DFT results

Compound; Symmetry; Case; Method; Calculated smallest direct gap [eV]; experiment
PbI2; P42/mnm; (001) surface, 11.8 Å film; HSE06@PBE; 2.587; bulk PbI2 (P-3m1): band gap = 2.55 eV
K2ClBr; R-3m; (11-20) surface, 9.2 Å film; HSE06; 5.109; -
In4GaSb5; Cm; (010) surface, 9.3 Å film; PBE; 0.729; bulk Ga0.2In0.8Sb (alloy, F-43m): band gap = 0.23 eV (polycrystal, 300 K, electrical and optical)
lithium carbide LiC; Immm, no. 71; -; HSE06@PBE; 4.573; -
BiSbSeTe₂; R3m, no. 160; 2D sheet, 1 layer; HSE06; 1.454; -
ordered W₀.₅Mo₀.₅Se₂; Pmma, no. 51; 2D sheet, 1 layer; LDA; 1.529; bulk W0.5Mo0.5Se2 (alloy, P63/mmc): smallest direct gap = 1.6 eV (80 K, reflectance)
LiN₃Si₂; Cmc2₁, no. 36; -; HSE06@PBE; 7.124; -
ordered Ga₀.₂Al₀.₈As; I-4, no. 82; -; HSE06; 2.521; -
aluminum yttrium oxide AlYO₃; P3m1, no. 156; (11-20) face, 6.6 Å film; HSE06@PBE; 5.171; -
SbAsI6; R3; sheet, 1 layer; PBE0@PBE; 3.504; -
α-quartz germanium dioxide; P3₁21, no. 152; (0001) face, 11.5 Å film; HSE06@PBE; 5.367; bulk GeO2 (hexagonal, quartz type, P3121): band gap = 6.6 eV
hexagonal lanthanum oxide; P-3m1, no. 164; (0001) face, 12.4 Å film; PBE; 4.125; La2O3 (C-form, Ia-3): optical gap = 5.6 eV (film, onset of strong absorption, UV absorption edge)